First-principles data

[PBE] NiCo3Si8 (C2/m), -1% (001) biaxial strain: V/N = 12.8 A^3/atom
[WC] Ti2TaC3 (Immm): DOS within ~0.2 eV of EF = 0.274 states/eV per atom
[PBE+D3] trigonal Se (P3_221), at p = 6 GPa: lowest q = 0 optical phonon frequency ν_opt (minus sign if imaginary) = 139.9 cm⁻¹
[GLLB-SC] Y4AsO4Cl (P2/m), -1% uniaxial strain along [010]: computed minimum direct band gap = 2.410 eV
[r²SCAN+rVV10] FeNa2O3 (Cmc2_1): maximum site-projected spin moment = 3.016 Bohr magnetons
[r²SCAN+D3(BJ)] B2NAs (Pm): DOS within ~0.4 eV of EF = 0.113 states/eV per atom
[PBE+D3(BJ)] WMoS4 (P-6m2), -1% biaxial strain in the (0001) plane: energy relative to the unstrained structure = 3.439 meV per atom, average in-plane stress (tensile positive) = -3.045 GPa
[PET-OMat-S (machine-learned potential)] Sn2Cu3Pd3 (R-3m): formation energy from the elements = -0.23 eV atom⁻¹
[PBEsol] PtCo4Ge (P-6m2), at the lattice parameters of Co4NiGe: mean nearest-neighbor separation = 2.328 Å, ⟨dNN⟩ (Pt site, 11-fold coordination) = 2.474 Å
[PW91] Al2Ti (Fm-3m) (remark: doubtful): DOS within ~0.2 eV of EF = 0.666 states/eV per atom
[PBEsol] AlB2 (P6/mmm), +2.25% (10-10) biaxial strain, out-of-plane dimension fixed: mean nearest-neighbor separation = 1.959 Å, shortest B–neighbor distance in the first coordination shell = 1.737 Å, d_max from B to its first coordination shell = 1.760 Å
[rev-vdW-DF2] PbZnSe2 (P3m1): formation energy from the elements = -0.47 eV atom⁻¹
[r2SCAN] Hf3GeO8 (Pmmm): V/N = 11.7 A^3/atom
[PBE] TiMo2Co2Si3 (Cmcm): d_max from Mo to its first coordination shell = 3.161 Å
[PBE] Cd3ZnTe4 (P-43m), -1.2% uniaxial strain parallel to [110] (remark: without LO-TO splitting): highest phonon wavenumber at q = 0 (without LO–TO splitting) = 199 cm⁻¹
[PW91] VScB4 (Pmmm): DOS within ~0.2 eV of EF = 0.204 states/eV per atom
[PET-OMAD-S (machine-learned potential)] GaScN2 (P4/mmm), at the lattice parameters of ScInN2: bulk modulus K = 108 GPa
[r2SCAN] anatase HfO2, at p = 9 GPa (remark: doubtful): harmonic mean of the directional hole effective masses = 0.979 m₀
[PBE+D3(BJ)] Ga4Se3S (R3m), -1.6% (0001) biaxial strain: V/N = 23.1 A^3/atom
[PBE+D3(BJ)] 2H-WSSe (P63mc): formation energy from the elements = -0.76 eV atom⁻¹
[LDA] Ge7C (C2/m), +1.5% biaxial strain in the (001) plane: computed energy gap = 0.00 eV
[PBEsol] GaScY2N4 (R3m): V/N = 12.3 A^3/atom
[vdW-DF-cx] ZrSeTe, freestanding sheet, +3% in-plane biaxial strain (remark: doubtful): electron affinity (EA) = 4.87 eV
[r2SCAN] Ni2Hf3Si3 (Cmcm), +2% (001) biaxial strain: V/N = 15.4 A^3/atom; vs experiment: unstrained Ni2Hf3Si3 (Cmcm): volume 15.35 Å³/atom (diffraction)